## SnSTe (#160)
SCAN results
density of states within about 0.4 eV of the Fermi energy: 0.254 states/eV per atom

## trirutile MgBi2O6
HISS results
calculated largest spacing between adjacent energy levels near the Fermi level: 2.319 eV
calculated energy gap between occupied and unoccupied states: 2.319 eV
measured: band gap = 1.8 eV (approximate, n-type conducting)

## FrAsSe3 (#4), (100) face, 14.8 Å slab
PBEsol results
ionization potential: 3.85 eV

## AgIn4 (I4/m), (100) surface, 10.3 Å film
HSE06 results
remark: doubtful: it includes the strain energy of another functional's geometry
E_surf: 0.43 J/m2

## Hg2Zn3SeTe4 (R3m)
Stillinger-Weber (force field) results
bulk modulus B_0: 50 GPa

## CaAuGa (#44), (100) face, 6.7 Å slab
PBEsol results
WF: 3.84 eV

## FrNbF6 (#148)
TM results
calculated electronic band gap: 5.63 eV

## Ba3AlN3 (#176), neutral barium monovacancy, calculated in a cell of 42 atoms
HSE06 results
remark: doubtful
calculated largest spacing between adjacent energy levels near the Fermi level: 0.705 eV
total spin magnetic moment of the cell: 2 Bohr magnetons

## Mn2CuAs2O8 (#2), (001) face, 6.2 Å slab
PBEsol+DMFT results
maximum PM-phase persistent d-shell moment: 4.845 Bohr magnetons
max. instantaneous d moment: 4.860 Bohr magnetons

## MgHf3N (#166)
PBEsol results
calculated electronic band gap: 0.00 eV

## Ta4GaC3 (#194)
HSE06 results
density of states within about 0.4 eV of the Fermi energy: 0.259 states/eV per atom

## SrZn2F6 (#162)
HSE06+BSE results
E_b^exc of the direct-exciton ground state: 1.779 eV
E_opt (first bright exciton): 5.809 eV
index of refraction at 589 nm (excitons included): 1.530

## silver aluminum sulfide (#166), (11-20) face, 12.3 Å slab
vdW-DF2 results
calculated direct band gap: 1.969 eV
measured: bulk AgAlS2 (I-42d): band gap = 3.19 eV (single crystal, 300 K, thermoreflectance)

## TiNbWN3 (#174), neutral nitrogen monovacancy, 36-atom supercell, referenced to the pure elements
HSE06 results
remark: doubtful: it includes the strain energy of another functional's geometry
formation enthalpy: 4.53 eV

## ScInTe3 (#9), arsenic on the tellurium site (next to 1 In and 2 Sc), 1/18 substitution
r2SCAN results
calculated largest spacing between adjacent energy levels near the Fermi level: 0.548 eV
calculated energy gap between occupied and unoccupied states: 0.000 eV

## TeSe2 (#166)
HSE06+D3 results
calculated direct band gap: 0.531 eV